Computed values

compound & space group & case & measured & theory & average volume per atom [Å³/atom] \\
\hline
CdS & R3m & - & CdS (F-43m): volume 24.81 Å³/atom (diffraction) & Stillinger-Weber (force field) & 24.8 \\
LaCuAl₂Ga & I4mm & (001) in-plane biaxial strain of +1.5% & - & LDA & 18.7 \\